First-principles data

Task: estimate the PET-OMAD-S (machine-learned potential) result for wurtzite CdSe (+1.6% biaxial strain in the (11-20) plane, other dimensions held).
Answer: energy difference ΔE with respect to the unstrained lattice 4.895 meV atom⁻¹ and average in-plane normal stress (+ tensile, − compressive) 1.694 GPa

Q: What does DFT-PBE give for InGa2N3 (R3) (+2.4% biaxial strain in the (0001) plane)?
A: The average volume per atom is 14 Å^3/atom.

Q: What does GLLB-SC give for rhombohedral TlScSe2 (R-3m, No. 166) (remark: doubtful)?
A: The electron effective mass is 0.95 m_0.

Q: What does BKS (force field) give for monoclinic SiO2 (C2/c, No. 15) (-1.5% uniaxial strain along [001]) (remark: doubtful: it relaxed to a cell whose proportions differ from the given one's by over 8%)?
A: The average volume per atom is 13 Å^3/atom.
In experiments on unstrained SiO2 (C2/c), the volume is 17.22 Å³/atom (diffraction).

Task: estimate the DFT-PBEsol result for monoclinic CaHfNi4Si4 (C2/m, No. 12).
Answer: shortest Ni–neighbor distance in the first coordination shell 2.223 Å and distance from Ni to its farthest first-shell neighbor 2.322 Å

Q: What does DFT-PBE give for cubic CdFeCr4S8 (F-43m, No. 216) (remark: not the ground state)?
A: The average volume per atom is 19 Å^3/atom.

Q: What does DFT-PBE give for orthorhombic LiAlHf2O6 (Pmm2, No. 25)?
A: The heat of formation is -2.9 eV per atom.

Q: What does rev-vdW-DF2 give for tetragonal FeSe (P4/nmm, No. 129) (+3% uniaxial strain along [110]) (remark: doubtful)?
A: The unit-cell edge length a is 3.699 Å, the c lattice constant is 5.380 Å, the calculated density is 6.087 g/cm^3, the mean NN distance is 2.303 Å, the shortest Se–neighbor distance in the first coordination shell is 2.303 Å and the distance from Se to its farthest first-shell neighbor is 2.303 Å.
Experiment gives unstrained FeSe (P4/nmm) a density of 6.7 g/cm³ (300 K). Experiment gives unstrained FeSe (tetragonal P4/nmm) a = 3.76, c = 5.482 Å (polycrystal, 70 K, neutron powder diffraction).

Task: estimate the DFT-PBEsol result for SiGe2N4 (I-42d) (-1.5% biaxial strain in the (001) plane).
Answer: unit-cell edge length a 6.630 Å, c lattice constant 6.725 Å, calculated density 5.154 g/cm^3, mean NN distance 1.768 Å, shortest N–neighbor distance in the first coordination shell 1.740 Å and distance from N to its farthest first-shell neighbor 1.843 Å

Q: What does MEAM (force field) give for hexagonal Co5Cu (P-6m2, No. 187) (+1.5% biaxial strain in the (0001) plane)?
A: The energy difference ΔE with respect to the unstrained lattice is 5.163 meV atom⁻¹ and the average in-plane normal stress (+ tensile, − compressive) is 4.756 GPa.

Task: estimate the DFT (r2SCAN) result for SiC (C2/m).
Answer: computed electronic band gap 0.6 eV
Experimentally, SiC (phase not stated) has a band gap of 2.3 eV (298 K, one of two polymorphs).

Task: estimate the PBE+U result for monoclinic LiGd2RuO6 (P21/c, No. 14).
Answer: heat of formation -2.8 eV per atom